PBEsol+SOC gives dimagnesium silicate (Mg2SiO4) [No. 164] a theoretical widest gap in the density of states around EF of 4.754 eV and a theoretical gap between the highest occupied and lowest unoccupied levels of 4.754 eV. Measurements on Mg2SiO4 (Pnma) find an optical gap of 8.4 eV (optical absorption and reflectivity).

r2SCAN+rVV10 gives a (110)-oriented surface of beta-plumbic oxide (14.1-Å-thick slab) (remark: doubtful: it includes the strain energy of another functional's geometry) a surface formation energy of 1.04 J m⁻².

DFT (r2SCAN) gives Ga substituting for Au (4-fold site) in Ba2PdAu3Zn4 [P-4m2] (1 in 12) a lattice parameter along the a axis of 4.619 Å, a unit cell dimension c of 10.38 Å, a ⟨d⟩ from the doped site to its 4 NNs of 2.547 Å and a volume change per atom of -0.251 %.

DFT (LDA) gives PdPt2Co5 [No. 160] an electronic DOS in a window of about ±0.4 eV centered on the Fermi energy of 1.126 states/eV per atom, a near-EF spin polarization of -59.07 % and a largest local magnetic moment (spin contribution) of 1.842 μB.

PET-MAD-S 1.6 (machine-learned potential) predicts that ZrMgLi2Se2S2 [No. 10] has an atomic volume of 19.3 Å³/atom.

rev-vdW-DF2 predicts that the (100) surface of Na2CN2 [C2/m] (7.1 Å film) has a theoretical minimum direct band gap of 2.120 eV.

DFT (r2SCAN) gives a neutral In vacancy (site 2 of 3) in Al2In3N3As2 [No. 8] (30 atoms/cell) an electronic DOS in a window of about ±0.4 eV centered on the Fermi energy of 0.284 states/eV per atom.

r2SCAN+D3(BJ) predicts that BeGeSb2 [No. 122] has an enthalpy of formation of 0.02 eV atom⁻¹.

DFT (LDA) gives a (110)-oriented surface of CuRuNb [No. 107] (11.4-Å-thick slab) (remark: doubtful: it includes the strain energy of another functional's geometry) a surface formation energy of 2.52 J m⁻².

DFT (LDA) predicts that Au replacing Mg in Mg2SrH6 [No. 123] (substitution level 1/8) (remark: doubtful: the moment doesn't fit the electron count, so bands are partly filled on this k-mesh) has a total spin moment per cell of 0.776 μB and a largest local magnetic moment (spin contribution) of 0.184 μB.

PET-OMAD-S (machine-learned potential) predicts that AgPt5Mg6 [No. 10] has an atomic volume of 15.6 Å³/atom.

DFT (r2SCAN) predicts that I replacing S in a sheet of WSTe (substitution level 1/12) has a lattice parameter along the a axis of 3.389 Å, a b of 5.877 Å, a thickness t measured between outermost atomic centres of 3.845 Å, a ⟨d⟩ from the doped site to its 3 NNs of 2.789 Å and a change in the in-plane area per atom of 1.969 %.